DFT results

When Mg5Sc4 [I4/mmm] is calculated with HSE06, the density of states within about 0.2 eV of the Fermi level is 0.827 states/eV per atom.
We ran PBEsol on a neutral interstitial O atom in V4PdS8 [I-4m2] (26-site supercell) and found that its density of states within about 0.4 eV of the Fermi level is 0.668 states/eV per atom, its spin polarisation near the Fermi level is 4.57 %, its net spin moment of the cell is 2.022 μB and its largest spin moment on one atom is 0.651 μB.
When Sc4HfAl2(0001) [R-3m] (t_film = 14.5 Å) is calculated with PET-OMat-S (machine-learned potential), the surface energy is 1.1 J/m2.
We ran HSE03 on Ir3Rh(1 1 1) [Pm-3m] (t_film = 17.6 Å) and found that its computed band gap is 0.0 eV.
When YbCeSe3(1 0 0) [Cmcm] (t_film = 8.0 Å) is calculated with PBEsol, the mean distance to the nearest neighbour is 2.766 Å, the distance between the film's outermost nuclei is 6.615 Å and the shortest distance between two atoms is 2.712 Å.
We ran WC on Cl-site Te in NaCl [Immm] (+0.75% biaxial strain in the (110) plane, 1/16 doping) (remark: doubtful: it includes the strain energy of another functional's geometry) and found that its substitution energy is 4.1 eV.
We ran r²SCAN on LiTiTe2(11-20) [P-3m1] (t_film = 9.7 Å) and found that its mean distance to the nearest neighbour is 2.728 Å, its distance between the film's outermost nuclei is 8.528 Å and its shortest distance between two atoms is 2.623 Å.
When Co8N(1 1 1) [Fm-3m] (t_film = 12.3 Å) is calculated with PBEsol, the mean distance to the nearest neighbour is 1.975 Å, the distance between the film's outermost nuclei is 10.21 Å and the shortest distance between two atoms is 1.813 Å.
When a neutral Cs vacancy (7-fold site) in Cs2Se2O5 [P1] (27-site supercell) is calculated with HSE06, the computed widest gap near the Fermi level is 4.273 eV, the computed gap between filled and empty levels is 0.176 eV, the net spin moment of the cell is 1 μB and the largest spin moment on one atom is 0.202 μB.
When ordered Mg0.4Zn0.6Se0.8Te0.2(11-20) [R3m] (t_film = 6.2 Å) is calculated with PBEsol, the electron affinity is 3.6 eV.
We ran r²SCAN on ScNiSi3(1 0 0) [Cmmm] (t_film = 5.7 Å) and found that its mean distance to the nearest neighbour is 2.362 Å, its distance between the film's outermost nuclei is 4.061 Å and its shortest distance between two atoms is 2.185 Å.
We ran r²SCAN+D3(BJ) on SnTeS [P42mc] and found that its density of states within about 0.4 eV of the Fermi level is 0.214 states/eV per atom, its shear modulus (Hill average) is 10.24 GPa, its Young's modulus (Hill average) is 27.18 GPa, its energy of mixing from SnS2 and SnTe2 in the P42/nmc structure is 67.15 meV/atom and its Poisson's ratio (Hill average) is 0.327.
When Hg-site Bi in stannite Cu2HgSiTe4 [I-42m] (1 out of 5) is calculated with HSE06 (remark: doubtful), the substitution energy is 1.3 eV.
When a neutral Ni vacancy in BaNiCu2 [R3m] (32-site supercell) is calculated with r²SCAN, the mean outward shift of the defect site's first shell of neighbours is 0.027 Å and the largest shift of a host atom is 0.192 Å.
When a neutral interstitial O atom in SnSi2Ge3 [Pm] (24-site supercell) is calculated with PBEsol, the largest shift of a host atom is 0.485 Å.
We ran r²SCAN+rVV10 on a free-standing 2D crystal of VOCl [Pmmn] (2-layer-thick film) and found that its ionization potential is 5.8 eV.
When YSc2H3I6 [Cm] is calculated with HISS+SOC, the hole mass (harmonic mean over directions) is 1.565 m_e.
When ordered Zr0.5Ti0.5As(11-20) [R3m] (t_film = 5.5 Å) is calculated with BLYP (remark: doubtful: it includes the strain energy of another functional's geometry), the surface energy is 1.0 J/m2.
When Ti8Ta(1 1 0) [I4/mmm] (t_film = 6.1 Å) is calculated with r²SCAN+D3(BJ)-ATM, the density of states within about 0.2 eV of the Fermi level is 1.956 states/eV per atom.
We ran PBEsol on a neutral Sr vacancy (12-fold site) in Sr3P2 [P-3m1] (30-atom cell) and found that its mean outward shift of the defect site's first shell of neighbours is -0.100 Å and its largest shift of a host atom is 0.426 Å.
When O-site P (site 1 of 3) in WAlO4 [C2/m] (12.5% P substitution) is calculated with r²SCAN, the net spin moment of the cell is 1 μB and the largest spin moment on one atom is 0.192 μB.
We ran PBEsol on SrCoAsO6 [P312] and found that its magnetic moment is 0.2 μB/atom.
When Y-site Hf (next to 3 N) in Y8CN3 [R-3m] (1 out of 32) is calculated with r²SCAN, the density of states within about 0.4 eV of the Fermi level is 0.680 states/eV per atom.
We ran r²SCAN on TaP [I4_1md] and found that its lattice constant a is 3.318 Å and its lattice constant c is 11.44 Å. Experiment gives TaP (I41md) a = 3.32, c = 11.34 Å (body-centred tetragonal, non-centrosymmetric, single crystal, 300 K, x-ray diffraction).
We ran PBEsol on ZrNi2Cu(1 0 0) [I4/mmm] (t_film = 7.6 Å) and found that its work function is 4.1 eV.
When a neutral Ti antisite on the In site in Ti4ZnInO2 [P-6m2] (32-site supercell) is calculated with PBEsol+DMFT, the largest lasting moment of a d shell in the paramagnet is 0.213 μB and the largest instantaneous moment of a d shell is 1.683 μB.
We ran PET-MAD-S 1.6 (machine-learned potential) on Mg-site Cd in MgRh2Al [P4/mmm] (1 out of 8) and found that its substitution energy is 0.8 eV.
We ran r²SCAN+rVV10+SOC on a neutral Se vacancy (site 1 of 3) in ordered MoS0.5Se0.75Te0.75 [P1] (24-site supercell, all Δμ = 0 relative to the elemental phases) (remark: doubtful: it includes the strain energy of another functional's geometry) and found that its formation energy is 3.2 eV.
When Ti3Cr5 [Im-3m] is calculated with PBEsol, the formation energy is 0.1 eV/atom.
When Cd2Hg2Se3Te [P1] is calculated with HSE06, the computed widest gap near the Fermi level is 0.411 eV and the computed gap between filled and empty levels is 0.411 eV.
When Y-site W in A-type Y2O3 (1 out of 18) is calculated with PBEsol, the substitution energy is 7.3 eV.
We ran SevenNet-0 (machine-learned potential) on a neutral Pb vacancy in K2PbHfSe4 [P2/m] (32-site supercell, all Δμ = 0 relative to the elemental phases) and found that its formation energy is 1.6 eV.